Computed values

[r2SCAN] Cu2Be2GeO5 (Cc): volume per atom = 10.2 Å^3/atom
[r2SCAN] Mg3N2 (P-3m1): volume per atom = 11.4 Å^3/atom
[r2SCAN] CsLi4MgH7 (P63mc): volume per atom = 12.1 Å^3/atom
[r2SCAN] CaSc2O4 (Pnma): volume per atom = 11.7 Å^3/atom; vs observed: volume = 11.80 Å³/atom (diffraction)
[r2SCAN] Cs10MoAs14O2S2I2 (P1): volume per atom = 41.3 Å^3/atom
[r2SCAN] AlC2N (R-3m): volume per atom = 10.3 Å^3/atom
[r2SCAN] SrMg4O5 (Cmc21): volume per atom = 11.5 Å^3/atom
[r2SCANh] AgZn2InS4 (P-3m1): volume per atom = 20.7 Å^3/atom
[r2SCAN] LiFe3Co3AsP3 (P-6m2): volume per atom = 12.0 Å^3/atom
[r2SCAN+rVV10] Cu3PdSbSe5 (P3m1): volume per atom = 20.9 Å^3/atom
[r2SCAN+rVV10] Cu2SeO6 (P-1): volume per atom = 12.5 Å^3/atom
[r2SCAN+rVV10] BiTi2O6 (P-1): volume per atom = 12.2 Å^3/atom